[SCAN] Ba2FeLaO6 [No. 225] (remark: not the ground state): volume = 14.7 Å³ per atom
[r2SCAN+rVV10] Pb4Te2BrCl3 [Cm]: mean electron mass = 0.25 electron masses
[SevenNet-l3i5 (machine-learned potential)] TiWCrC3 [P3m1]: elastic constant C11 = 424.4 GPa, elastic constant C12 = 266.5 GPa, elastic constant C13 = 274.9 GPa, elastic constant C33 = 486.2 GPa, elastic constant C44 = -647.8 GPa
[HSE06] Cd2SiTe4 [No. 121]: calculated band gap = 2.24 eV
[SevenNet-l3i5 (machine-learned potential)] PdAlSb [F-43m]: bulk modulus = 91 GPa
[HSE06] Ca3O7Ti2 [No. 139]: calculated band gap = 3.43 eV [experimental value: Ca3O7Ti2 (Cmc21): band gap = 3.94 eV (single crystal, 300 K, optical absorption)]
[PBEsol+D3] ordered AlTe0.5Se0.5 [No. 160]: mean electron mass = 0.38 electron masses
[GGA-PBEsol] Z phase (CrNTa): energy of formation = -0.90 eV per atom
[r²SCAN] RbSrSbCl6 [P312]: energy of formation = -1.89 eV per atom
[GGA-PBEsol] CoIr3 [No. 221], in the Ir3Rh lattice: calculated band gap = 0.00 eV
[PET-OMAD-S+D3(BJ) (machine-learned potential)] ordered Bi2Te1.5S1.5 [No. 31]: lowest optical phonon at the zone centre (negative if imaginary) = 21.95 cm⁻¹
[GGA-PBEsol] C3Ge4Si3Sn2 [No. 8]: energy of formation = 0.59 eV per atom
[RPA@r2SCAN] IrPt5 [No. 12]: energy of formation = 0.03 eV per atom
[r²SCAN] Ga2SbTe4 [No. 87]: density of states within about 0.2 eV of the Fermi level = 0.719 states/eV per atom
[HSE06] ordered Hf0.5Zr0.5Cu [No. 99] (remark: without LO-TO splitting): top optical phonon = 205 cm⁻¹
[r²SCAN] rubidium tantalate [No. 148]: hole mass (harmonic mean over directions) = 1.751 m_e